Calculated properties

| Crystal | Space group | Functional | Result | experiment |
|---|---|---|---|---|
| Ba4Mn3TiO12 | #166 | r2SCAN+U | largest sphere-integrated spin magnetisation 2.59 Bohr magnetons | - |
| BaLa2MnSe5 | #140 | r2SCAN+rVV10 | largest sphere-integrated spin magnetisation 4.09 Bohr magnetons | - |
| Cs2AgP2O7 | #9 | r²SCAN | largest sphere-integrated spin magnetisation 0.44 Bohr magnetons; energy by which the best altermagnetic configuration is favored over the best non-altermagnetic one -1.4 meV per magnetic atom | - |
| CaCu3O4 | #223 | r²SCAN | largest sphere-integrated spin magnetisation 0.52 Bohr magnetons; energy by which the best altermagnetic configuration is favored over the best non-altermagnetic one -19 meV per magnetic atom | - |
| SrMoO3 (strontium molybdate(IV)) | #2 | r2SCAN+U | largest sphere-integrated spin magnetisation 1.03 Bohr magnetons | - |
| CeAuBi2 | #129 | r2SCAN+rVV10 | largest sphere-integrated spin magnetisation 0.99 Bohr magnetons | ordered moment = 2.3 μB (tetragonal P4/nmm, single crystal, for Ce, 2.8 K, neutron diffraction) |
| Co3NiAl4 | P4/mmm | r²SCAN | largest sphere-integrated spin magnetisation 0.73 Bohr magnetons | - |
| SrCo2Ga2 | Fddd | r²SCAN | largest sphere-integrated spin magnetisation 1.12 Bohr magnetons; average spin splitting within 1 eV below the valence band maximum 0.061 eV; mean spin-splitting energy over the first 1 eV of the unoccupied bands 0.14 eV; maximum current spin polarization 51 %; energy by which the best altermagnetic configuration is favored over the best non-altermagnetic one 13 meV per magnetic atom | - |